Simulation summary

## In$_2$BN$_3$ [P6$_3$mc, #186]
HSE06@PBE results
calculated E$_g$^dir: 1.332 eV

## Cd$_3$S$_2$Se [Imm2, #44]
PBEsol results
calculated E$_g$^dir: 0.768 eV

## Ag$_3$CuCl$_2$Br$_2$ [R$\bar{3}$m, #166], under 1 GPa
GFN1-xTB (tight binding) results
calculated E$_g$^dir: 1.224 eV

## TiAsCl [P3m1, #156], +2% equibiaxial strain in (0001)
optB88-vdW results
calculated E$_g$^dir: 1.020 eV

## Bi$_2$O$_2$Se (bismuth oxyselenide) [I4/mmm, #139], uniaxially strained by -3% along [001]
PBE+D3(BJ) results
calculated E$_g$^dir: 1.226 eV

## Ge2SiN4 [Pm]
HSE06@PBE results
calculated E$_g$^dir: 4.398 eV

## La2FeTiS6 [Fm-3m]
r2SCAN results
calculated E$_g$^dir: 0.576 eV

## orthorhombic germanium monosulfide [Pnma, #62]
GW (G0W0 from PBEsol) results
calculated E$_g$^dir: 1.732 eV
experiment: smallest direct gap = 1.6 eV (single crystal, room-temperature absorption)

## BaSrZr2O6 [Pmm2], -1.5% uniaxial strain along [010], other dimensions held
PBE results
calculated E$_g$^dir: 3.588 eV

## CaCu2O2 [I41/amd]
PBEsol results
calculated E$_g$^dir: 1.374 eV

## MgZnAl4O8 [Cm], +1.5% biaxial strain in the (001) plane
PBE+D3 results
calculated E$_g$^dir: 3.371 eV

## Li$_2$O (lithium oxide) [Fm$\bar{3}$m, #225], under 3 GPa
GW (G0W0 from PBEsol) results
calculated E$_g$^dir: 8.214 eV

## Sc$_5$GaN$_6$ [P3m1, #156], in the In$_5$GaN$_6$ lattice
AM05 results
calculated E$_g$^dir: 2.238 eV

## ordered Ge$_{2.5}$Sn$_{0.5}$N$_4$ [Pm, #6]
HSE06@PBE results
calculated E$_g$^dir: 2.850 eV

## hexagonal LaCl3 [P63/m], -2.4% biaxial strain in the (0001) plane, other dimensions held
PBE results
calculated E$_g$^dir: 4.074 eV
experiment: unstrained LaCl3 (P63/m): optical gap = 6.53 eV (10 K, luminescence excitation spectrum)

## CaHfO$_2$S [P4/mmm, #123], under 3 GPa
HSE06@PBE results
calculated E$_g$^dir: 4.215 eV

## K2CdSiSe4 [I-4], +1.5% uniaxial strain along [110]
WC results
calculated E$_g$^dir: 1.935 eV

## Pb$_2$ZrSnO$_6$ [I4mm, #107], -0.5% equibiaxial strain in (001)
HSE03 results
calculated E$_g$^dir: 3.630 eV

## SnAl2HfO6 [R3]
LDA results
calculated E$_g$^dir: 3.005 eV

## SrMg2Bi2 [P-3m1], +2.4% uniaxial strain along [11-20], other dimensions held
LDA results
calculated E$_g$^dir: 0.477 eV

## YSiGeNbO$_8$ [I$\bar{4}$m2, #119]
HSE06+D3(BJ) results
calculated E$_g$^dir: 4.877 eV

## Sn4S2TeSe [Pm]
GW (G0W0 from PBE) results
calculated E$_g$^dir: 1.109 eV

## ordered Mg$_{0.5}$Zn$_{0.5}$O [R$\bar{3}$m, #166], -4.5% equibiaxial strain in (0001)
BLYP results
calculated E$_g$^dir: 2.963 eV
experiment: Mg0.5Zn0.5O (alloy, P63mc): band gap = 4.5 eV (film)

## HgGeSe$_2$ [Pmn2$_1$, #31], +2.4% equibiaxial strain in (001), other strain components zero
SCAN results
remark: doubtful: it relaxed to a cell whose proportions differ from the given one's by over 8%
calculated E$_g$^dir: 0.704 eV